Computed values

According to r2SCAN-L, L12 Ni$_{3}$Fe [Pm$\bar{3}$m] has a DOS near E$_{F}$ (about ±0.2 eV) of 0.707 states/eV per atom, an average Fermi velocity of 3.175 10⁵ m/s, a spin polarization near the Fermi level of -60.43 % and a largest single-site spin moment (m$_{max}$) of 2.973 μB. As measured, it has an ordered moment of 2.75 μB (for Fe, neutron diffraction).

At the GGA-PBEsol level, bismuth oxytelluride (Bi$_{2}$O$_{2}$Te) [I4/mmm] ([100]–[001] shear strain: +1.5%) shows a DOS near E$_{F}$ (about ±0.2 eV) of 0.058 states/eV per atom, an energy relative to the unstrained structure of 0.451 meV per atom and a shear stress τ of 0.481 GPa.

At the GGA-PBEsol level, Ti4PtGa [I422] (on the lattice of Zr4PtGa) shows a DOS near E$_{F}$ (about ±0.2 eV) of 1.818 states/eV per atom.

At the rev-vdW-DF2 level, CuZnAlO3 [P3m1] shows a DOS near E$_{F}$ (about ±0.2 eV) of 0.527 states/eV per atom.

According to HSE06 hybrid DFT, Mn3Fe3Pt2Ni2 [P4mm] (remark: doubtful: it relaxed to a cell whose proportions differ from the given one's by over 8%) has a DOS near E$_{F}$ (about ±0.2 eV) of 0.293 states/eV per atom, a spin polarization near the Fermi level of -18.51 % and a largest single-site spin moment (m$_{max}$) of 4.197 μB.

According to r2SCAN meta-GGA, CaCu$_{5}$As$_{4}$ [P$\bar{3}$m1] has a DOS near E$_{F}$ (about ±0.2 eV) of 0.450 states/eV per atom.

At the GGA-PBEsol level, Nb$_{5}$Cu$_{2}$ [I4/mmm] shows a DOS near E$_{F}$ (about ±0.2 eV) of 0.935 states/eV per atom.

At the r2SCAN meta-GGA level, Sr [Im-3m] (+1.5% biaxial strain in the (111) plane, other dimensions held) shows a DOS near E$_{F}$ (about ±0.2 eV) of 1.616 states/eV per atom, an average Fermi velocity of 2.971 10⁵ m/s, an energy relative to the unstrained structure of 2.038 meV per atom and a mean in-plane stress σ$_{∥}$ (positive = tensile) of 0.395 GPa.

According to r2SCAN meta-GGA, PdAuAg2Sn6 [P2] has a DOS near E$_{F}$ (about ±0.2 eV) of 0.376 states/eV per atom.

At the SG4 level, Ca$_{3}$Au$_{2}$AgAl$_{3}$ [P$\bar{6}$2m] (fixed Ca$_{3}$Au$_{2}$AgIn$_{3}$ cell) (remark: doubtful) shows a DOS near E$_{F}$ (about ±0.2 eV) of 0.538 states/eV per atom.

According to GGA-PBEsol, Zr$_{6}$IrCo [I4/mmm] (fixed Ti$_{6}$IrCo cell) has a DOS near E$_{F}$ (about ±0.2 eV) of 0.820 states/eV per atom.

At the GGA-PBEsol level, NbPtS$_{4}$ [P2/m] shows a DOS near E$_{F}$ (about ±0.2 eV) of 0.583 states/eV per atom.

At the rMS-RPBEl level, In$_{5}$SiS$_{4}$ [I4/m] (fixed Sc$_{5}$SiS$_{4}$ cell) shows a DOS near E$_{F}$ (about ±0.2 eV) of 0.224 states/eV per atom.

According to TM, In$_{3}$GaO [Pm$\bar{3}$m] has a DOS near E$_{F}$ (about ±0.2 eV) of 0.540 states/eV per atom.

According to vdW-DF-C09, Rh$_{3}$ReAs$_{4}$ [Pm] (under biaxial strain of -1% in the (001) plane) has a DOS near E$_{F}$ (about ±0.2 eV) of 0.513 states/eV per atom.

According to vdW-DF2, Pd6NiAg [P4/mmm] (+1% uniaxial strain along [001]) has a DOS near E$_{F}$ (about ±0.2 eV) of 1.454 states/eV per atom, a spin polarization near the Fermi level of -38.64 % and a largest single-site spin moment (m$_{max}$) of 0.734 μB.

According to rMS-RPBEl, CuNi$_{2}$In [I$\bar{4}$m2] (fixed PtNi$_{2}$In cell) has a DOS near E$_{F}$ (about ±0.2 eV) of 0.648 states/eV per atom, an average Fermi velocity of 4.468 10⁵ m/s and a largest single-site spin moment (m$_{max}$) of 0.000 μB.

According to GGA-PBEsol, TaMoAuAl$_{5}$ [Pmm2] (+1% biaxial (100) strain at constant perpendicular cell length) has a DOS near E$_{F}$ (about ±0.2 eV) of 0.305 states/eV per atom, an energy relative to the unstrained structure of 3.152 meV per atom and a mean in-plane stress σ$_{∥}$ (positive = tensile) of 3.193 GPa.

According to HSE06 hybrid DFT, ZrW$_{2}$S$_{4}$Se$_{2}$ [P$\bar{3}$m1] has a DOS near E$_{F}$ (about ±0.2 eV) of 0.181 states/eV per atom.

According to AM05, Bi$_{2}$S$_{2}$Te [I4/mmm] has a DOS near E$_{F}$ (about ±0.2 eV) of 0.396 states/eV per atom.

At the GGA-PBEsol level, UGeSe [I4/mmm] (ε = +1.5% along [001], all other strain components zero) shows a DOS near E$_{F}$ (about ±0.2 eV) of 1.753 states/eV per atom, a spin polarization near the Fermi level of 76.21 %, a largest single-site spin moment (m$_{max}$) of 1.700 μB, an energy relative to the unstrained structure of 1.708 meV per atom and an axial stress under uniaxial loading (tensile positive) of 1.812 GPa. In the lab, unstrained UGeSe (UGeTe type, I4/mmm) shows an ordered moment of 0.3 μB (for U).

At the MS-PBEl level, Hf$_{2}$TiNiSi$_{4}$ [Pmm2] shows a DOS near E$_{F}$ (about ±0.2 eV) of 0.432 states/eV per atom.

At the r2SCAN meta-GGA level, CoNiAl$_{2}$ [I4/mmm] shows a DOS near E$_{F}$ (about ±0.2 eV) of 0.664 states/eV per atom.

According to r2SCAN meta-GGA, C38-type manganese aluminum germanide has a DOS near E$_{F}$ (about ±0.2 eV) of 0.341 states/eV per atom, a spin polarization near the Fermi level of 33.92 % and a largest single-site spin moment (m$_{max}$) of 2.278 μB. As measured, it has an ordered moment of 1.7 μB (Cu2Sb type, for Mn, M(I) site).

At the r2SCAN meta-GGA level, Cu$_{3}$AsS$_{3}$Se [Cm] (under biaxial strain of -1.5% in the (010) plane) shows a DOS near E$_{F}$ (about ±0.2 eV) of 0.099 states/eV per atom, an energy relative to the unstrained structure of 4.052 meV per atom and a mean in-plane stress σ$_{∥}$ (positive = tensile) of -2.165 GPa.

According to WC, CrPd$_{3}$ [I4/mmm] (under biaxial strain of -1.6% in the (001) plane) has a DOS near E$_{F}$ (about ±0.2 eV) of 1.278 states/eV per atom, a spin polarization near the Fermi level of 54.89 % and a largest single-site spin moment (m$_{max}$) of 2.618 μB.

According to BEEF-vdW, TlCoF$_{6}$ [R$\bar{3}$] (remark: doubtful: the average over energy may be far from the value at the Fermi level itself, and can even change the other way) has a DOS near E$_{F}$ (about ±0.2 eV) of 0.599 states/eV per atom.

According to r2SCAN meta-GGA, WCo$_{3}$Si$_{4}$ [R3] has a DOS near E$_{F}$ (about ±0.2 eV) of 0.706 states/eV per atom.

At the GAM level, Zr$_{4}$C$_{2}$AsSe [P$\bar{6}$m2] shows a DOS near E$_{F}$ (about ±0.2 eV) of 0.376 states/eV per atom.

According to DFT-LDA, WMoRuIr$_{5}$ [Pmm2] has a DOS near E$_{F}$ (about ±0.2 eV) of 0.678 states/eV per atom.

According to GGA-PBEsol, CrMnNi6 [P4/mmm] has a DOS near E$_{F}$ (about ±0.2 eV) of 1.066 states/eV per atom, a spin polarization near the Fermi level of 39.81 %, a largest single-site spin moment (m$_{max}$) of 3.214 μB, an E$_{MAE}$ (easy axis > 0) of -0.001 meV per atom, a volumetric magnetocrystalline anisotropy K$_{mc}$ (positive for easy axis, negative for easy plane) of -0.011 MJ/m³ and a μ$_{orb}$ of the most magnetic element of 0.020 μB.

According to TPSS, FeCoNi$_{6}$ [Pmm2] has a DOS near E$_{F}$ (about ±0.2 eV) of 1.082 states/eV per atom, a spin polarization near the Fermi level of -70.55 % and a largest single-site spin moment (m$_{max}$) of 2.798 μB.